Calculations on PdAu2Fe4 [Cmmm] with r2SCAN yield a density of states within about 0.2 eV of the Fermi level of 0.697 states/eV per atom, a spin polarisation near the Fermi level of -64.20 % and a largest spin moment on one atom of 2.932 μB. With LDA, we obtain for Co2GaGe [Fm-3m] a density of states within about 0.2 eV of the Fermi level of 0.675 states/eV per atom, a mean Fermi velocity of 3.000 10⁵ m/s, a spin polarisation near the Fermi level of -2.21 % and a largest spin moment on one atom of 0.433 μB. Calculations on Ta4AlSn [I422, #97] with LDA yield a density of states within about 0.2 eV of the Fermi level of 0.722 states/eV per atom. With SG4, we obtain for Ir6InAl [P4/mmm] a density of states within about 0.2 eV of the Fermi level of 1.032 states/eV per atom. With PBEsol+SOC, we obtain for L12 FePd3 (-2.4% uniaxial strain along [110]) a density of states within about 0.2 eV of the Fermi level of 0.904 states/eV per atom, a largest spin moment on one atom of 3.234 μB and a largest orbital moment on one atom, in size of 0.075 μB. Experimentally, unstrained FePd3 (Cu3Au type, Pm-3m) has an ordered moment of 2.72 μB (for Fe, ordered state). With HSE06, we obtain for Al3Ga [Pm-3m, #221] (remark: doubtful) a density of states within about 0.2 eV of the Fermi level of 0.339 states/eV per atom. Calculations on NaCl-type HgSe with HSE06 yield a density of states within about 0.2 eV of the Fermi level of 0.428 states/eV per atom and a mean Fermi velocity of 6.123 10⁵ m/s. With MGGAC, we obtain for CeNi [Cmcm, #63] (-0.5% uniaxial strain along [010]) a density of states within about 0.2 eV of the Fermi level of 2.003 states/eV per atom and a mean Fermi velocity of 1.728 10⁵ m/s. Calculations on MgScZr [I4mm] with MS0 yield a density of states within about 0.2 eV of the Fermi level of 0.766 states/eV per atom and a mean Fermi velocity of 2.713 10⁵ m/s. With r2SCAN, we obtain for Al2SiO [I-42d, #122] a density of states within about 0.2 eV of the Fermi level of 0.057 states/eV per atom. Calculations on hexagonal Mn3Ge (+0.75% uniaxial strain along [0001]) with LAK yield a density of states within about 0.2 eV of the Fermi level of 0.670 states/eV per atom, a spin polarisation near the Fermi level of -40.41 % and a largest spin moment on one atom of 3.639 μB. In experiments on unstrained Mn3Ge (D0_19, P63/mmc), the ordered moment is 2.4 μB (for Mn, 77 K, composition Mn3.4Ge). Calculations on TiB [Pnma] (+1.5% uniaxial strain along [100]) with r²SCAN+rVV10 yield a density of states within about 0.2 eV of the Fermi level of 0.453 states/eV per atom, an energy relative to the unstrained cell of 2.919 meV/atom and a uniaxial stress, positive in tension of 5.958 GPa. With WC, we obtain for NiZn2Al [P6_3/mmc, #194] a density of states within about 0.2 eV of the Fermi level of 0.254 states/eV per atom. With PBEsol, we obtain for Cu3Pb [Pmmn, #59] a density of states within about 0.2 eV of the Fermi level of 0.294 states/eV per atom. With PBEsol+SOC, we obtain for rock-salt PuSb a density of states within about 0.2 eV of the Fermi level of 3.477 states/eV per atom, a largest spin moment on one atom of 4.631 μB, a largest orbital moment on one atom, in size of 3.016 μB and an energy relative to the Pm-3m structure of -32.43 meV/atom. Experimentally, PuSb (Fm-3m) has an ordered moment of 0.75 μB (single crystal, for Pu, neutron diffraction). With r2SCAN, we obtain for AuAl [Cmcm, #63] a density of states within about 0.2 eV of the Fermi level of 0.247 states/eV per atom and a mean Fermi velocity of 11.64 10⁵ m/s. Calculations on MnCoGe [P63/mmc] (-2.25% uniaxial strain along [11-20], other dimensions held) with SOGGA yield a density of states within about 0.2 eV of the Fermi level of 0.804 states/eV per atom, a spin polarisation near the Fermi level of -13.64 % and a largest spin moment on one atom of 2.401 μB. In experiments on MnCoGe (hexagonal Ni2In-type, P63/mmc), the ordered moment is 2.4 μB (for Mn, NMR). Calculations on B19 VPt (+2.4% uniaxial strain along [100]) with r2SCAN (remark: doubtful: the average over energy may be far from the value at the Fermi level itself, and can even change the other way) yield a density of states within about 0.2 eV of the Fermi level of 0.986 states/eV per atom. Calculations on ZrMoSe2Te2 [P2/m, #10] with LDA yield a density of states within about 0.2 eV of the Fermi level of 0.685 states/eV per atom and a largest spin moment on one atom of 0.000 μB. Calculations on hcp V [P63/mmc] with SCAN yield a density of states within about 0.2 eV of the Fermi level of 1.733 states/eV per atom and a mean Fermi velocity of 3.070 10⁵ m/s. With rev-vdW-DF2, we obtain for LuCu3P2 [P-3m1] a density of states within about 0.2 eV of the Fermi level of 0.082 states/eV per atom. Calculations on BaSrAu3 [Amm2, #38] (at 4 GPa) with PBEsol+D3(BJ) yield a density of states within about 0.2 eV of the Fermi level of 0.443 states/eV per atom. Calculations on YCu4Ga [Cmmm] with HSE06 yield a density of states within about 0.2 eV of the Fermi level of 0.309 states/eV per atom. Calculations on V5W3 [P4/mmm, #123] with PBEsol yield a density of states within about 0.2 eV of the Fermi level of 1.085 states/eV per atom. With PBEsol+SOC, we obtain for MgCo2B2 [I4/mmm, #139] a density of states within about 0.2 eV of the Fermi level of 0.286 states/eV per atom. With r2SCAN, we obtain for Ga3AsTe3 [R3m, #160] (remark: doubtful: it relaxed to a cell whose proportions differ from the given one's by over 8%) a density of states within about 0.2 eV of the Fermi level of 0.041 states/eV per atom. Calculations on Nb3Sb [Pm-3n, #223] (+2% uniaxial strain along [001], other dimensions held) with PBEsol yield a density of states within about 0.2 eV of the Fermi level of 0.580 states/eV per atom, an energy relative to the unstrained cell of 6.704 meV/atom and a uniaxial stress, positive in tension of 6.351 GPa. With HSE06, we obtain for ZnSnBi2 [Pmmn, #59] (+2% uniaxial strain along [001]) a density of states within about 0.2 eV of the Fermi level of 0.390 states/eV per atom. Calculations on Sc2Au2Zn3 [C2/m, #12] (-2.4% biaxial strain in the (100) plane) with r2SCAN yield a density of states within about 0.2 eV of the Fermi level of 0.502 states/eV per atom, an energy relative to the unstrained cell of 9.544 meV/atom and a mean in-plane stress, positive in tension of -3.865 GPa. With HSE06, we obtain for ZnRhSi2 [P4/nmm, #129] (+4.5% uniaxial strain along [010], other dimensions held) a density of states within about 0.2 eV of the Fermi level of 0.268 states/eV per atom, an energy relative to the unstrained cell of 14.72 meV/atom and a uniaxial stress, positive in tension of 6.795 GPa. Calculations on Pt2CoAl2 [I4/mmm, #139] (on the lattice of Ru2CoAl2) with r2SCAN yield a density of states within about 0.2 eV of the Fermi level of 0.506 states/eV per atom, a spin polarisation near the Fermi level of -45.21 % and a largest spin moment on one atom of 1.967 μB. With HSE06, we obtain for La2FeIr4Sn3 [P-4m2] (on the lattice of La2FeIr4Ge3) a density of states within about 0.2 eV of the Fermi level of 0.413 states/eV per atom, a spin polarisation near the Fermi level of -9.90 % and a largest spin moment on one atom of 3.290 μB.